Task: estimate the DFT-r2SCAN result for Cu2Ni3Co (P2/m, monoclinic).
Answer: total magnetic moment per atom 0.6 μB/atom

Task: estimate the AM05 result for NaRbO (R-3m, rhombohedral) (remark: doubtful: it relaxed to a cell whose proportions differ from the given one's by over 8%).
Answer: harmonic mean of the directional hole effective masses 7.620 m_e

Task: estimate the DFT-PBEsol result for CuRhYLa (Amm2, orthorhombic).
Answer: density of electronic states g(E) within roughly 0.2 eV on either side of the Fermi level 0.677 states/eV per atom, average vF 4.017 10⁵ m/s, arithmetic mean of the Voigt and Reuss shear moduli 25.69 GPa, E_Hill 69.56 GPa, direction-averaged Drude plasma frequency 3.954 eV and orientationally averaged ρλ figure of merit 14.28 10⁻¹⁶ Ω m²

Q: What does DFT-HSE06 give for VTi3Ta2C3 (P3m1, trigonal)?
A: The atomic volume is 13 Å3/atom.

Q: What does DFT-PBEsol give for CdSO4 (I-4, tetragonal)?
A: The calculated minimum direct band gap is 4.109 eV.

Q: What does mBEEF give for MnNi4Ge3 (Im-3m, cubic) (remark: not the ground state)?
A: The ΔHf is -0.2 eV/atom.

Task: estimate the r2SCAN+D3(BJ)-ATM result for BeZnTeSe (Pmc21).
Answer: calculated electronic band gap 2.0 eV

Q: What does MACE-MPA-0 (machine-learned potential) give for BiGa2SbO8 (Immm, orthorhombic) (lattice fixed to that of Al2BiSbO8) (remark: without LO-TO splitting)?
A: The maximum zone-center phonon frequency (no LO-TO splitting) is 762 1/cm.

Q: What does r2SCAN+rVV10 give for SnCu2Br6 (R-3, rhombohedral) (4 GPa)?
A: The calculated minimum direct band gap is 0.790 eV.

Q: What does DFT-r2SCAN give for SnLi2K2Te4 (Fmm2, orthorhombic) ((001) biaxial strain, ε = +3.6%) (remark: without LO-TO splitting)?
A: The maximum zone-center phonon frequency (no LO-TO splitting) is 335 1/cm.

Q: What does HISS give for MgRhCuIn (Pmmm)?
A: The density of electronic states g(E) within roughly 0.2 eV on either side of the Fermi level is 0.303 states/eV per atom and the average vF is 9.337 10⁵ m/s.

Task: estimate the DFT-PBEsol result for ZrPtSn (F-43m) (+1.5% uniaxial strain along [001]) (remark: without LO-TO splitting).
Answer: maximum zone-center phonon frequency (no LO-TO splitting) 194 1/cm

Q: What does PET-OMat-S (machine-learned potential) give for Al5P2AsSb2 (R3m, rhombohedral) ((0001) biaxial strain, ε = -3%)?
A: The atomic volume is 24 Å3/atom.

Task: estimate the DFT (LDA) result for TlAlPAs (R3m).
Answer: softest optical mode frequency at q = 0 (negative if unstable) 49.36 1/cm

Task: estimate the DFT-r2SCAN result for VAgLiKTe4 (I-4, tetragonal).
Answer: atomic volume 33 Å3/atom

Q: What does DFT (LDA) give for TlIrZrMg (F-43m, cubic)?
A: The atomic volume is 17 Å3/atom.

Task: estimate the DFT-r2SCAN result for InTlK2Cl8 (I-4, tetragonal) (2 GPa).
Answer: atomic volume 28 Å3/atom

Task: estimate the SOGGA result for CaLa2Ir (R3m).
Answer: atomic volume 35 Å3/atom

Q: What does PBEsol+SOC give for GaCa2Ge (Amm2, orthorhombic)?
A: The density of electronic states g(E) within roughly 0.2 eV on either side of the Fermi level is 0.327 states/eV per atom and the average vF is 4.220 10⁵ m/s.

Task: estimate the DFT-HSE06 result for VLi2KSe4 (I-42m, tetragonal).
Answer: harmonic mean of the directional hole effective masses 1.190 m_e

Q: What does DFT-PBEsol give for Cs2HfCl6 (Fm-3m)?
A: The softest optical mode frequency at q = 0 (negative if unstable) is 46.76 1/cm.

Task: estimate the DFT-PBEsol result for CdSiN2 (I-42d, tetragonal).
Answer: softest optical mode frequency at q = 0 (negative if unstable) 124.5 1/cm, orientation-averaged phonon thermal conductivity at 300 K 25.21 W/(m·K), κ_lat ⊥ c at 300 K 26.06 W/(m·K), lattice thermal conductivity parallel to c (300 K) 23.51 W/(m·K) and lattice thermal conductivity (κxx + κyy + κzz)/3 at 300 K with one isotope per element 26.79 W/(m·K)

Task: estimate the DFT-HSE06 result for CdSrBaAs2 (Cmc21, orthorhombic) ((001) biaxial strain, ε = -1%).
Answer: cell length a 4.500 Å, b-axis lattice constant 17.45 Å, lattice constant c 7.732 Å, density 5.330 g/cm3, ⟨dNN⟩ 2.914 Å and d_min(Sr–first shell) 3.065 Å

Task: estimate the DFT-HSE06 result for Ir4Nb (I4/m, tetragonal).
Answer: atomic volume 15 Å3/atom

Task: estimate the rVV10 result for P2Se (P21/m, monoclinic) ((001) biaxial strain, ε = +1.5%).
Answer: calculated electronic band gap 0.0 eV

Task: estimate the DFT-r2SCAN result for TaCa2NaO5 (Immm, orthorhombic).
Answer: ΔHf -3.0 eV/atom

In the lab, AlGa3N4 (alloy, P63mc) shows a band gap of 3.95 eV (film, 106 nm, 300 K, spectroscopic ellipsometry).
Task: estimate the DFT-HSE06 result for AlGa3N4 (Cm, monoclinic).
Answer: calculated minimum direct band gap 1.661 eV

Q: What does RPA@r2SCAN give for RuFeSi2 (P4/mmm, tetragonal)?
A: The ΔE_mix vs. Pm-3m FeSi and Pm-3m RuSi is 52.28 meV/atom.

Task: estimate the DFT-HSE06 result for CuAuF6 (R-3, rhombohedral) (remark: doubtful).
Answer: calculated minimum direct band gap 0.792 eV

Task: estimate the DFT-r2SCAN result for Au2BaSiS3Se (P1, triclinic) (remark: without LO-TO splitting).
Answer: maximum zone-center phonon frequency (no LO-TO splitting) 501 1/cm

Q: What does vdW-DF-C09 give for PdV4Si5 (P4/mmm, tetragonal)?
A: The density of electronic states g(E) within roughly 0.2 eV on either side of the Fermi level is 0.911 states/eV per atom.

Q: What does vdW-DF-cx+U give for Zn2MgSe3 (Pmn21, orthorhombic) (lattice fixed to that of MgZn2S3)?
A: The calculated minimum direct band gap is 2.563 eV.